Computed values

* orthorhombic SiS2 (Ibam), -2.4% biaxial strain in the (100) plane: PBEsol on HSE06 bands + SOC electron mobility at 300 K (mean over directions) 86.78 cm²/(V s), electron mobility at 300 K (in the strained plane, on average) 79.11 cm²/(V s), electron mobility at 300 K (normal to the strained plane) 102.1 cm²/(V s), hole mobility at 300 K (mean over directions) 30.27 cm²/(V s), hole mobility at 300 K (in the strained plane, on average) 26.42 cm²/(V s), hole mobility at 300 K (normal to the strained plane) 37.97 cm²/(V s)
* Ca3BN3 (P4/mmm): PBEsol on HSE06 bands + SOC electron mobility at 300 K (mean over directions) 109.0 cm²/(V s), electron mobility at 300 K (in the basal plane) 95.63 cm²/(V s), electron mobility at 300 K (along c) 135.7 cm²/(V s), electron mobility at 300 K (in the strained plane, on average) 95.63 cm²/(V s), electron mobility at 300 K (normal to the strained plane) 135.7 cm²/(V s)
* zinc-blende CdSe: PBEsol on HSE06 bands + SOC electron mobility at 300 K (mean over directions) 749.1 cm²/(V s), electron mobility at 300 K (along the stress) 749.1 cm²/(V s), electron mobility at 300 K (across the stress, on average) 749.1 cm²/(V s), hole mobility at 300 K (mean over directions) 49.75 cm²/(V s), hole mobility at 300 K (along the stress) 49.75 cm²/(V s), hole mobility at 300 K (across the stress, on average) 49.75 cm²/(V s) [lab value: electron mobility 500 cm²/(V s) (β, single crystal, 300 K, largest measured, nearly pure), hole mobility 10 cm²/(V s) (zincblende, intrinsic)]
* sphalerite-type CdTe: PBEsol on HSE06 bands + SOC electron mobility at 300 K (mean over directions) 1283 cm²/(V s), hole mobility at 300 K (mean over directions) 101.2 cm²/(V s) [lab value: electron mobility 1050 cm²/(V s) (zincblende, 300 K, high purity), hole mobility 100 cm²/(V s) (maximum value)]
* Sr2NH (R-3m), uniaxial [11-20] strain of -1.2%: PBEsol on HSE06 bands + SOC electron mobility at 300 K (mean over directions) 68.21 cm²/(V s), electron mobility at 300 K (along the stress) 59.60 cm²/(V s), electron mobility at 300 K (across the stress, on average) 72.52 cm²/(V s)
* NaInSe2 (R-3m), -2.4% biaxial strain in the (0001) plane: PBEsol on HSE06 bands + SOC electron mobility at 300 K (mean over directions) 91.95 cm²/(V s), electron mobility at 300 K (in the strained plane, on average) 99.17 cm²/(V s), electron mobility at 300 K (normal to the strained plane) 77.52 cm²/(V s), hole mobility at 300 K (mean over directions) 15.91 cm²/(V s), hole mobility at 300 K (in the strained plane, on average) 22.22 cm²/(V s), hole mobility at 300 K (normal to the strained plane) 3.272 cm²/(V s)
* AlSb (F-43m), [001], [110] shear strain component = +1.8%: PBEsol on HSE06 bands + SOC electron mobility at 300 K (mean over directions) 272.3 cm²/(V s), hole mobility at 300 K (mean over directions) 795.1 cm²/(V s) [lab value: unstrained AlSb (F-43m): electron mobility 200 cm²/(V s) (295 K, Hall mobility); unstrained AlSb (zincblende, F-43m): hole mobility 400 cm²/(V s) (300 K)]
* 2H-SiC (P63mc), +3% (0001) biaxial strain: PBEsol on HSE06 bands + SOC electron mobility at 300 K (mean over directions) 597.3 cm²/(V s), electron mobility at 300 K (normal to the strained plane) 252.5 cm²/(V s), hole mobility at 300 K (normal to the strained plane) 1006 cm²/(V s) [lab value: unstrained SiC (4H, P63mc): electron mobility 1000 cm²/(V s); unstrained SiC (phase not stated): hole mobility 115 cm²/(V s)]
* zinc-blende TiC: PBEsol on HSE06 bands + SOC (remark: doubtful) electron mobility at 300 K (mean over directions) 330.4 cm²/(V s)
* Ga2AlN3 (P3m1): PBEsol on HSE06 bands + SOC electron mobility at 300 K (mean over directions) 1325 cm²/(V s), electron mobility at 300 K (in the basal plane) 1323 cm²/(V s), electron mobility at 300 K (along c) 1328 cm²/(V s), electron mobility at 300 K (in the strained plane, on average) 1323 cm²/(V s), electron mobility at 300 K (normal to the strained plane) 1328 cm²/(V s), hole mobility at 300 K (mean over directions) 58.61 cm²/(V s)
* half-Heusler HfPtGe: PBEsol on HSE06 bands + SOC electron mobility at 300 K (mean over directions) 66.81 cm²/(V s), electron mobility at 300 K (in the strained plane, on average) 66.81 cm²/(V s), electron mobility at 300 K (normal to the strained plane) 66.81 cm²/(V s), hole mobility at 300 K (mean over directions) 194.8 cm²/(V s), hole mobility at 300 K (in the strained plane, on average) 194.8 cm²/(V s), hole mobility at 300 K (normal to the strained plane) 194.8 cm²/(V s)
* ScAlN2 (R3m): PBEsol on HSE06 bands + SOC electron mobility at 300 K (mean over directions) 33.95 cm²/(V s), electron mobility at 300 K (in the basal plane) 25.82 cm²/(V s), electron mobility at 300 K (along c) 50.20 cm²/(V s), electron mobility at 300 K (along the stress) 25.82 cm²/(V s), electron mobility at 300 K (across the stress, on average) 38.01 cm²/(V s)